DFT results

With PBE+D3(BJ), we obtain for SbTaSe₄ (Cm, monoclinic) an a of 12.53 Å, a cell parameter along the b axis of 3.558 Å, a length of lattice vector c of 6.619 Å, a mass per unit volume of 7.084 g/cm^3, a mean distance to the closest neighbouring atom of 2.614 Å and an interaxial angle β in the conventional cell of 100.7 degrees.

With DFT-PBE, we obtain for RhAl (rhodium aluminide) (R3̄m, rhombohedral) a mean atomic volume of 14 Å³ per atom.

With MACE-MPA-0 (machine-learned potential), we obtain for the VNb(100) surface (Cmmm, orthorhombic) (6.4 Å film) a surface energy γ of 2.2 J m-2.

Calculations on Si-site Al (4-fold site) in gamma-trisilicon tetranitride (Fd3̄m, cubic) (1 in 12) with vdW-DF yield a theoretical largest gap near EF of 3.600 eV and a theoretical energy of the lowest unoccupied state relative to the highest occupied state of 0.000 eV. As measured, undoped Si3N4 (cubic spinel, Fd-3m) has a band gap of 4.8 eV (powder, soft X-ray absorption and emission spectroscopy).

Calculations on the hexagonal close-packed technetium(101̄0) surface (7.1 Å film) with DFT-PBE yield a work function of 4.5 eV. Experiment gives Tc (P63/mmc) a work function of 4.88 eV (polycrystal).

Calculations on a neutral Ag vacancy defect in AgAl₃ (Pm3̄m, cubic) (32-atom cell, Al-rich) with PET-OMAD-S (machine-learned potential) yield an E_form of 0.7 eV.

With DFT-PBEsol, we obtain for a neutral Zn-on-Te antisite defect in ordered ZnTe₀.₅Se₀.₅ (P4̄m2, tetragonal) (32-atom cell, from the pure elements) an E_form of 2.8 eV.

With DFT-PBEsol, we obtain for B substituting for N in rock-salt ZrN (Fm-3m) (1 in 27) an a of 4.562 Å, an avg. dopant–NN distance (6 neighbors) of 2.296 Å and a volume change per atom of 0.760 %.

With DFT-r2SCAN, we obtain for a neutral Si vacancy defect in zinc-blende Si₀.₅Ge₀.₅ (F4̄3m, cubic) (54-atom cell, Ge-rich) (remark: doubtful: it includes the strain energy of another functional's geometry) an E_form of 2.7 eV.

Calculations on a neutral P vacancy defect in Al₂NP (R3m, rhombohedral) (28-atom cell, from the pure elements) with DFT-PBE yield an E_form of 1.3 eV.

Calculations on a sheet of SnPtS2Se2 (Pm) (3 layers) with DFT-PBE yield a me* of 0.93 m₀.

With EAM (force field), we obtain for the hcp gold(101̄0) surface (P6₃/mmc, hexagonal) (15.1 Å film) a surface energy γ of 1.3 J m-2. As measured, Au (Fm-3m) has a mean surface energy of 1.4 J/m² (solid-vapor).